According to DFT (PBEsol), FeNi9Zn2 (P4/mmm) (-3% biaxial strain in the (001) plane) has a net magnetization of 0.49 μ_B/atom.
According to PET-MAD-S 1.6 (machine-learned potential), IrMoO5 (Pmma) has a lowest zone-center optical phonon frequency (negative if imaginary) of 67.79 cm-1.
According to DFT (PBEsol), Rh2Mo (No. 139) has a density of states within about 0.2 eV of the Fermi energy of 0.816 states/eV per atom, an average Fermi velocity of 5.309 10⁵ m/s, a modulus of rigidity (Hill average) of 139.3 GPa, a Young's modulus E in the Hill approximation of 358.8 GPa, a second-order elastic constant C11 of 507.4 GPa and a second-order elastic constant C12 of 120.8 GPa.
According to r2SCAN meta-GGA, Ti5Ir (C2/m) has a volume per atom of 16.2 Å^3/atom.
At the PBEsol+SOC level, CuP2VS6 (No. 13) (remark: not the ground state) shows a net magnetization of 0.20 μ_B/atom.
At the r2SCAN meta-GGA level, TcKCl6 (No. 166) (shear strain of +3.38% between the [1-100] and [11-20] directions) shows a density of states within about 0.2 eV of the Fermi energy of 1.370 states/eV per atom, a strain-induced change in total energy of 0.194 meV atom⁻¹ and a stress in shear of 0.084 GPa.
At the r2SCAN meta-GGA level, Ca2TeSe2 (No. 139) shows a formation energy of -1.61 eV/atom.
According to r2SCAN meta-GGA, Si7Ge2Sn5 (No. 160) (-1.6% biaxial strain parallel to (10-10)) has a c-axis length of 70.21 Å, a calculated density of 4.455 g/cm^3, a nearest-neighbor distance averaged over all atoms of 2.458 Å, a d_min(Sn–first shell) of 2.549 Å, a d_max from Sn to its first coordination shell of 2.789 Å and a strain component in the direction normal to (10-10) of 1.043 %.
At the DFT (PBEsol) level, InCdNaCl6 (No. 149) shows a formation energy of -1.31 eV/atom.
According to HSE06 hybrid DFT, Pt5Ir (No. 12) has a calculated bandgap energy of 0.00 eV.
According to MACE-MPA-0+D3(BJ) (machine-learned potential), ZnCd2Mg3S6 (No. 156) has a lowest zone-center optical phonon frequency (negative if imaginary) of 25.99 cm-1.
At the DFT (PBEsol) level, RhCoAs2 (No. 31) shows a transverse acoustic velocity v_T in polycrystalline form of 2.795 km s⁻¹ and a Debye temperature Θ_D from the average sound velocity of 385.1 K.
At the SevenNet-0 (machine-learned potential) level, IrTi3 (No. 71) shows a modulus of rigidity (Hill average) of 33.38 GPa, a Young's modulus E in the Hill approximation of 94.01 GPa, an energy difference ΔE with respect to the Pm-3n phase of 47.71 meV atom⁻¹, a polycrystalline Poisson's ratio ν (Hill average) of 0.408, a polycrystalline longitudinal sound velocity of 4.979 km s⁻¹ and a transverse acoustic velocity v_T in polycrystalline form of 1.962 km s⁻¹.
At the MACE-MPA-0+D3(BJ) (machine-learned potential) level, ZnGe2O5 (No. 2) shows a formation energy of -1.78 eV/atom.
According to DFT (PBEsol), L10 FeNi (+2.25% [110] uniaxial strain) has a volume per atom of 10.8 Å^3/atom. Experiment gives unstrained FeNi (P4/mmm) a volume of 11.49 Å³/atom (diffraction).
At the HISS level, AlSnGaNi2 (No. 11) (remark: doubtful: it includes the strain energy of another functional's geometry) shows a ΔE relative to the P2/m configuration of 6.451 meV atom⁻¹.
At the HSE06 hybrid DFT level, GaCu2CoSc4 (No. 166) (+1.2% biaxial strain parallel to (10-10)) shows a volume per atom of 17.3 Å^3/atom.
At the WC level, WC2 (No. 166) (in the unit cell of WB2) shows a density of states within about 0.2 eV of the Fermi energy of 0.352 states/eV per atom and an average Fermi velocity of 7.270 10⁵ m/s.
At the DFT (PBEsol) level, TiCoSi (Pnma) (-1.6% biaxial strain in the (001) plane) shows a volume per atom of 12.4 Å^3/atom.
According to r2SCAN meta-GGA, Ga4Se3S (P63mc) (remark: doubtful) has an electron effective mass of 0.18 m₀.
According to r²SCAN+D3(BJ), CdMg2I6 (No. 12) (under an applied pressure of 4 GPa) has an electron effective mass of 0.54 m₀.
At the rVV10 level, Xe (No. 225) shows a calculated bandgap energy of 5.73 eV. Experimentally, Xe (solid, Fm-3m) has a band gap of 9.28 eV (exciton absorption spectrum).
At the DFT (PBEsol) level, PtU (No. 63) (remark: doubtful: a label or description may not fit the structure that was computed; without LO-TO splitting) shows a highest-frequency Γ mode without LO–TO splitting of 160 cm-1.
According to AM05, Al4Cu2Ir (No. 65) (under an applied pressure of 3 GPa) has a density of states within about 0.2 eV of the Fermi energy of 0.244 states/eV per atom.